First-principles data

Calculations on L10 PdPt in No. 123 with PBEsol yield a transverse speed of sound in a polycrystal of 2.051 km/s and an elastic Debye temperature of 280.9 K.
Calculations on Cs₂RbCl₃ in No. 164 with PET-OMAD-S (machine-learned potential) yield a transverse speed of sound in a polycrystal of 1.613 km/s and an elastic Debye temperature of 167.8 K.
With PBEsol, we obtain for Sc₄SeN₃ in No. 221 a transverse speed of sound in a polycrystal of 5.022 km/s and an elastic Debye temperature of 696.7 K.
With PBE, we obtain for CuRh in No. 123 a transverse speed of sound in a polycrystal of 2.284 km/s and an elastic Debye temperature of 323.3 K.
With PET-OMAD-S (machine-learned potential), we obtain for Na₂BrCl in No. 123 a transverse speed of sound in a polycrystal of 2.214 km/s and an elastic Debye temperature of 253.1 K.
Calculations on ZnSiN₂ in No. 160 (biaxially strained by -1.5% in the (0001) plane) with PBEsol yield a transverse speed of sound in a polycrystal of 4.388 km/s and an elastic Debye temperature of 672.6 K.
With PBE, we obtain for Ca₄SO₃ in No. 221 a transverse speed of sound in a polycrystal of 4.479 km/s and an elastic Debye temperature of 575.6 K.
With PBEsol, we obtain for zinc-blende ZnS in F-43m (+1.2% biaxial strain in the (001) plane) a transverse speed of sound in a polycrystal of 2.870 km/s and an elastic Debye temperature of 355.9 K. In experiments on unstrained ZnS (sphalerite, F-43m), the transverse speed of sound is 2.56 km/s. In experiments on unstrained ZnS (zincblende, F-43m), the Debye temperature is 315 K.
Calculations on sphalerite ZnSe with PBEsol yield a transverse speed of sound in a polycrystal of 2.312 km/s and an elastic Debye temperature of 273.4 K. In the lab, ZnSe (F-43m) shows a transverse speed of sound of 2.46 km/s and a Debye temperature of 271 K (calorimetric, low-temperature heat capacity).
Calculations on Sc₃AlN₄ in No. 221 with PBEsol yield a transverse speed of sound in a polycrystal of 6.302 km/s and an elastic Debye temperature of 943.1 K.
With PET-OMAD-S (machine-learned potential), we obtain for Mg4Ag3PdSb4 in P-43m a transverse speed of sound in a polycrystal of 1.800 km/s and an elastic Debye temperature of 215.3 K.
Calculations on CsRb₂I₃ in No. 164 with PET-OMAD-S (machine-learned potential) yield a transverse speed of sound in a polycrystal of 1.311 km/s and an elastic Debye temperature of 123.8 K.